InSc3S6 (I41/amd) / HSE / calculated band gap: 1.86 eV
Sn3Ti2 (Cmce) / r²SCAN / calculated band gap: 0.00 eV
ThCu2Si2 (I4/mmm) / r²SCAN / calculated band gap: 0.00 eV
ErAl3(BO3)4 (R32) / HSE (remark: 4f levels left out) / calculated band gap: 7.58 eV
Cu6AlGe (Pmm2) / r²SCAN / calculated band gap: 0.00 eV
SnHf3O8 (P1) / HSE / calculated band gap: 5.35 eV
Mn9Zn3O16 (P-4m2) / r²SCAN / calculated band gap: 1.11 eV
antifluorite lithium telluride / HSE / calculated band gap: 3.20 eV
RbAg2AsS4 (I222) / HSE / calculated band gap: 1.98 eV
ZnBaCl4 (Pnna) / HSE06+D3 / calculated band gap: 6.27 eV
SrMg2Bi2 (P-3m1) / HSE / calculated band gap: 1.06 eV
Li2SrBr4 (C2/m) / HSE / calculated band gap: 5.79 eV
alpha-sodium metavanadate (C2/c) / HSE / calculated band gap: 4.84 eV [experimental value: band gap = 3.1 eV (powder, 295 K, diffuse reflectance)]
SnGe4Te4Se (R3m) / HSE06+D3 / calculated band gap: 0.66 eV
Al2Cs2As2O7 (Imm2) / HSE / calculated band gap: 4.86 eV
VSr2N3 (C2/c) / r²SCAN / calculated band gap: 1.87 eV
PtO (P42/mmc) / HSE / calculated band gap: 1.03 eV [experimental value: PtO (phase not stated): band gap = 1.3 eV (anodic passive film on the metal)]
SrPd2Sb2 (P4/nmm) / r²SCAN / calculated band gap: 0.00 eV [experimental value: band gap = 0 eV (CaBe2Ge2 type, a metal, no gap)]
ThCu2K2S4 (C2/m) / HSE / calculated band gap: 2.09 eV [experimental value: optical gap = 2.17 eV (at an unstated temperature, by optical spectroscopy)]
AgMgGaSe3 (Cm) / DD-r²SCANH with spin-orbit coupling / calculated band gap: 1.67 eV
barium zinc oxysulfide (Cmcm) / HSE / calculated band gap: 3.38 eV [experimental value: optical gap = 3.9 eV (give or take 0.3, at an unstated temperature, by diffuse-reflectance spectroscopy)]
Cu2MgSiSe4 (Pmn21) / DD-RSH-CAM with spin-orbit coupling / calculated band gap: 2.72 eV
cobalt digermanide (Cmce) / GGA-PBEsol / calculated band gap: 0.00 eV [experimental value: CoGe2 (phase not stated): band gap = 0 eV (metallic, no gap)]
Mg2SeS (R3m) / HSE / calculated band gap: 3.73 eV
Ca2Ga2O5 (Pbca) / HSE / calculated band gap: 4.94 eV
V3YO9 (P21/m) / HSE / calculated band gap: 4.15 eV
cubic potassium tantalate / HSE / calculated band gap: 3.59 eV [experimental value: band gap = 3.6 eV (n-type)]
Ga2SiO5 (Pnnm) / HSE / calculated band gap: 5.40 eV
lithium arsenide (P63/mmc) / HSE06+D3 / calculated band gap: 1.01 eV
scandium(III) telluride (Immm) / HSE / calculated band gap: 0.67 eV
DyAgTl2 (I4/mmm) / r²SCAN (remark: 4f levels left out) / calculated band gap: 0.00 eV
Sr4LiB3N6 (Im-3m) / HSE / calculated band gap: 3.25 eV